{"compound": "SnSi5C6", "space_group": "#156", "system": "+1.5% isotropic strain within the (10-10) plane", "method": "PET-MAD-S 1.6 (machine-learned potential)", "volume [Å³/atom]": 11.6}
{"compound": "SiSn", "space_group": "#156", "system": "-0.5% isotropic strain within the (0001) plane", "method": "PBE", "volume [Å³/atom]": 27.6}
{"compound": "ZnHgSeTe", "space_group": "#25", "method": "PBE+D3", "volume [Å³/atom]": 28.5}
{"compound": "Nb", "space_group": "Im-3m", "method": "r2SCAN", "volume [Å³/atom]": 18.0, "experiment": "volume 17.98 Å³/atom (diffraction)"}
{"compound": "TiPtSi", "space_group": "#216", "system": "ε_[001] = -1%, uniaxial", "method": "RPBE", "volume [Å³/atom]": 17.3}
{"compound": "Si5C7", "space_group": "#8", "system": "+0.5% isotropic strain within the (010) plane", "method": "r2SCAN", "volume [Å³/atom]": 10.6}
{"compound": "rocksalt CrN", "space_group": "#225", "method": "PBE", "remark": "not the ground state; doubtful", "volume [Å³/atom]": 9.1, "experiment": "volume 8.92 Å³/atom (diffraction)"}
{"compound": "MnPtTe2", "space_group": "#51", "system": "ε_[100] = -1%, uniaxial", "method": "PET-OMat-S (machine-learned potential)", "volume [Å³/atom]": 22.0}
{"compound": "CaIn2Sn", "space_group": "#123", "method": "AM05", "volume [Å³/atom]": 25.6}
{"compound": "TiF", "space_group": "#131", "system": "at 10 GPa", "method": "LDA", "volume [Å³/atom]": 12.0}
{"compound": "InGaN2", "space_group": "#31", "method": "PBEsol", "volume [Å³/atom]": 13.3}
{"compound": "SbCoS3", "space_group": "#99", "system": "at 2.5 GPa", "method": "PET-MAD-S 1.6 (machine-learned potential)", "volume [Å³/atom]": 18.7}
{"compound": "Mn3Fe3GaSi", "space_group": "#160", "method": "MACE-MPA-0 (machine-learned potential)", "volume [Å³/atom]": 11.7}
{"compound": "ZrTiSiGe", "space_group": "Pm", "method": "LAK", "volume [Å³/atom]": 17.3}
{"compound": "KLuS2", "space_group": "#166", "method": "r2SCAN", "volume [Å³/atom]": 24.7, "experiment": "volume 24.61 Å³/atom (301 K, diffraction)"}
{"compound": "AuLuSSe", "space_group": "R3m", "method": "SevenNet-l3i5 (machine-learned potential)", "volume [Å³/atom]": 26.4}
{"compound": "SrHfO3", "space_group": "Cmcm", "method": "PBEsol", "volume [Å³/atom]": 13.4}
{"compound": "Sn2CSe6", "space_group": "#21", "system": "at 1.5 GPa", "method": "PET-OMat-S+D3(BJ) (machine-learned potential)", "volume [Å³/atom]": 31.6}
{"compound": "alpha-Ti", "space_group": "P63/mmc", "system": "+0.5% biaxial strain in the (0001) plane", "method": "MEAM (force field)", "volume [Å³/atom]": 17.7, "experiment": "unstrained Ti (P63/mmc): volume 17.66 Å³/atom (diffraction)"}
{"compound": "vacancy-ordered double perovskite Cs2PbCl6", "method": "LDA", "volume [Å³/atom]": 28.4, "experiment": "volume 31.39 Å³/atom (diffraction)"}
{"compound": "Ga2NSb", "space_group": "#156", "method": "r2SCAN", "volume [Å³/atom]": 18.9}
{"compound": "TaW3S7Se", "space_group": "#156", "system": "+1.5% isotropic strain within the (0001) plane", "method": "rev-vdW-DF2", "volume [Å³/atom]": 19.2}
{"compound": "delafossite AgInO2", "system": "+1% isotropic strain within the (0001) plane", "method": "PBEsol", "volume [Å³/atom]": 14.8, "experiment": "unstrained AgInO2 (R-3m): volume 14.63 Å³/atom (diffraction)"}
{"compound": "HfPtSi2", "space_group": "Pmn21", "method": "PBEsol", "volume [Å³/atom]": 15.2}
{"compound": "Mg3As2", "space_group": "#224", "method": "PBE", "volume [Å³/atom]": 24.4, "experiment": "volume 22.70 Å³/atom (diffraction)"}
{"compound": "K2AgInCl6", "space_group": "#225", "method": "PET-MAD-S 1.6+D3(BJ) (machine-learned potential)", "volume [Å³/atom]": 27.3}
{"compound": "ZrAs", "space_group": "#225", "method": "PBE", "volume [Å³/atom]": 20.5, "experiment": "ZrAs (P63/mmc): volume 20.16 Å³/atom (diffraction)"}
{"compound": "TaNbP2", "space_group": "#25", "system": "ε_[100] = -0.5%, uniaxial", "method": "LDA", "volume [Å³/atom]": 15.4}
{"compound": "CdZn5S6", "space_group": "#160", "method": "PBEsol", "volume [Å³/atom]": 20.1}
{"compound": "rock-salt ScSb", "space_group": "Fm-3m", "method": "PET-MAD-S 1.6 (machine-learned potential)", "volume [Å³/atom]": 25.6, "experiment": "volume 24.87 Å³/atom (diffraction)"}
{"compound": "LiZn", "space_group": "#166", "system": "at 3 GPa", "method": "PBEsol", "volume [Å³/atom]": 13.5, "experiment": "LiZn (Fd-3m) at ambient pressure: volume 15.14 Å³/atom (diffraction)"}
{"compound": "WSeS", "space_group": "#187", "method": "GFN1-xTB (tight binding)", "volume [Å³/atom]": 17.9}